Simulation summary

Calculations on F6NiSc (space group R-3) (at a pressure of 3 GPa) with r²SCAN+rVV10 yield a volume of 11 Å³ per atom.
Calculations on Co2NbTa3W6 (space group Immm) with PET-OMat-S (machine-learned potential) yield a volume of 16 Å³ per atom.
Calculations on F3Na3O3Te (space group R3) (at a pressure of 3 GPa) with r²SCAN yield a volume of 13 Å³ per atom.
Calculations on InPd2Ti (space group P4/mmm) with r²SCAN+D3(BJ)-ATM yield a volume of 17 Å³ per atom.
With PET-OMat-S (machine-learned potential), we obtain for Heusler GdInPd2 (+2% equibiaxial strain in (001)) a volume of 20 Å³ per atom. Experiment gives unstrained GdInPd2 (Fm-3m) a volume of 19.27 Å³/atom (diffraction).
With HSE, we obtain for Sr2RhGa (space group R3m) a volume of 33 Å³ per atom.
With HISS, we obtain for NbNiRuW (space group Pmmm) a volume of 14 Å³ per atom.
Calculations on MgSc2Se4 (space group R3m) with DFT-LDA yield a volume of 25 Å³ per atom.